At the DFT-LDA level, Re2C (space group P63/mmc) shows a compression modulus of 446 GPa. As measured, Re2C (P63/mmc) has a bulk modulus of 375 GPa (single crystal, single-crystal XRD under compression). According to r2SCAN+rVV10, with HSE06's ε∞, CdCl2-type NiI₂ (space group R-3m) has a total (electronic + ionic) dielectric constant of 7. When NiI2 (R-3m) is measured, the static permittivity is 8 (in the basal plane, infrared reflectivity). According to vdW-DF2, Li₂ZrF₆ (space group P-31m) (remark: without LO-TO splitting) has a highest phonon wavenumber at q = 0 (without LO–TO splitting) of 547 cm-1. At the HSE06+D3 level, Ga2SnGeS6 (space group Fdd2) (remark: D3 may have made this false; it relaxed far from the starting structure) shows a volume of 23 Å³ per atom. Experimentally, it has a volume of 23.79 Å³/atom (298 K, diffraction). At the HSE06 hybrid DFT level, Ba₃Dy₂P₄S₁₆ (space group Pbcn) (remark: 4f levels left out) shows a theoretical minimum vertical gap between the valence and conduction bands of 3.47 eV. According to DFT (PBEsol), Nb₅Si₃ (space group I4/mcm) has a cell parameter a of 6.549 Å and a length of lattice vector c of 11.811 Å. As measured, it has a = 6.57 Å (α, tetragonal). At the G₀W₀@r2SCAN level, rock-salt SrTe (space group Fm-3m) (geometry optimized at the r²SCAN+rVV10 level) shows a theoretical bandgap energy of 3.3 eV. In experiments on it, the smallest direct gap is 3.6 eV (optical spectroscopy). According to BLYP, M'-YTaO₄ has a cell parameter a of 5.155 Å, a b-axis length of 5.786 Å, a length of lattice vector c of 5.362 Å and a β of 94.72 deg. In the lab, it shows a = 5.108 Å (powder XRD, on the paper's own axes). According to r2SCAN0, NdVO4 (space group I41/amd) (on the r2SCAN structure) (remark: 4f levels left out) has a theoretical minimum vertical gap between the valence and conduction bands of 5.57 eV. As measured, NdVO4 (I41/amd) has an optical gap of 3.72 eV (zircon, single crystal, 298 K, direct, from Urbach-edge fit, optical absorption). According to B3LYP, CsNbB₂O₆ (space group Pmn2₁) has a formation energy from the elements of -2.8 eV per atom. At the PBE0 level, Ba3Cr2O8 (space group R-3m) shows a theoretical bandgap energy of 3.0 eV. At the AM05 level, 211 MAX phase Ta₂AlC shows an elastic modulus C33 of 346 GPa, an elastic modulus C44 of 163 GPa and an elastic modulus C66 of 121 GPa. According to HSE06+D3, PbTaSe2 (space group P-6m2) has a formation energy from the elements of -0.8 eV per atom. According to r2SCAN with spin-orbit coupling, Cu2ZnSnSe4 (space group I-42m) (on the HSE06 structure) has a theoretical bandgap energy of 0.0 eV. Measurements on Cu2ZnSnSe4 (tetragonal (kesterite or stannite), I-4) find a band gap of 0.95 eV (300 K, spectroscopic ellipsometry). According to HSEsol, rock-salt NaBr has a cell parameter a of 5.915 Å. Experiment gives it a = 5.97 Å (rock-salt, 298 K). According to vdW-DF3-opt2, pyrite-type NiSe₂ (space group Pa-3) has a magnetic moment per atom of 0.0 μ_B/atom.